First-principles data

| crystal | space group | functional | calculated electronic band gap [eV] | experiment |
|---|---|---|---|---|
| LaC4 | C2/m | r2SCAN+rVV10 | 0.00 | - |
| triclinic Y16AuGa15O48 | P-1 | r2SCANh | 2.30 | - |
| ilmenite-type ZnGeO3 | R-3 | r2SCANh | 4.27 | - |
| rhombohedral K3SbSe3S | R3c | hybrid DFT (HSE06) | 2.57 | - |
| monoclinic PbZn(BO3)2 | P2/c | hybrid DFT (HSE06) | 2.69 | - |
| tetragonal VMnP | P4/nmm | hybrid DFT (HSE06) | 0.00 | - |
| BiHf15Ti7IrO48 | Cmm2 | r2SCANh | 1.58 | - |
| KTi3SnSb2 | P-3m1 | r2SCAN+rVV10 | 0.00 | - |
| orthorhombic CsBa2Ta2O6(BO3) | Pmc2_1 | DFT (r2SCAN) | 2.12 | - |
| monoclinic Hf4Zr2N5 | C2/m | DFT (PBEsol) | 0.00 | - |
| monoclinic LiLaLuBiO6 | P2_1 | HSE06 with spin-orbit coupling | 3.79 | - |
| Mg3WO6 | R3 | hybrid DFT (HSE06) | 4.84 | - |
| trigonal YMg2B2N4Br | P-3m1 | DFT (r2SCAN) | 3.41 | - |
| hexagonal LiReN2 | P6_3/mmc | hybrid DFT (HSE06) | 0.81 | - |
| trigonal Ti3ReAl2 | P-3m1 | DFT (r2SCAN) | 0.00 | - |
| orthorhombic Ca2NF | Pmmn | hybrid DFT (HSE06) | 3.08 | - |
| rhombohedral Ca2SnBr6 | R-3m | hybrid DFT (HSE06) | 3.03 | - |
| monoclinic Ba2Ti6O13 | C2/m | r2SCAN+U+rVV10 | 0.77 | - |
| orthorhombic In6Al6SbAs11 | P222_1 | hybrid DFT (HSE06) | 1.08 | - |
| monoclinic YBi2ScO8 | C2/c | DD-r2SCANH with spin-orbit coupling | 2.92 | - |
| orthorhombic LaGaO3 | - | r2SCAN+U | 4.39 | band gap 4.4 eV |
| orthorhombic Bi2Ga4O9 | Pbam | hybrid DFT (HSE06) | 4.25 | band gap 2.75 eV (powder) |
| tetragonal MoZn4In7Sn4Sb16 | P-4 | r2SCAN+rVV10 | 0.00 | - |
| monoclinic Na2PbS2 | C2/c | hybrid DFT (HSE06) | 2.56 | - |